Calculated properties

Formula  Space group  Case  measured  Theory  Volume per atom [Å³/atom]
InTi3  Pm-3m  -  -  PET-OMat-S (machine-learned potential)  18
ordered Sn0.25Ge0.75S2  C2/m  -  -  optB88-vdW  21
MgLaNi2Bi2  P-3m1  -  -  PET-OMat-S (machine-learned potential)  22
HfInPd2  P4/mmm  -  -  HISS  18
β-BeO  -  +1.5% (110) biaxial strain  unstrained BeO (P42/mnm): volume = 6.97 Å³/atom (diffraction)  r2SCAN  7
FLiO3S  C2/m  +0.75% (001) biaxial strain  unstrained FLiO3S (C2/m): volume = 13.50 Å³/atom (diffraction)  r²SCAN+D3(BJ)  12
AlCuSe2  P42/m  -  AlCuSe2 (I-42d): volume = 21.54 Å³/atom (diffraction)  PET-MAD-S 1.6 (machine-learned potential)  26
Zn4Cu  I4/mmm  -  -  BEEF-vdW  15
Ca2MgSe3  P-3m1  -  -  r2SCAN  24
GaS  R-3m  -1% uniaxial strain parallel to [11-20]  unstrained GaS (P63/mmc): volume = 21.57 Å³/atom (diffraction)  MACE-MPA-0+D3(BJ) (machine-learned potential)  22
K2S4SnTh  P2/m  -  -  SevenNet-0 (machine-learned potential)  29
LiNaO4SiSr  I-4  -2% (001) biaxial strain  -  CHGNet 0.3.0+D3(BJ) (machine-learned potential)  12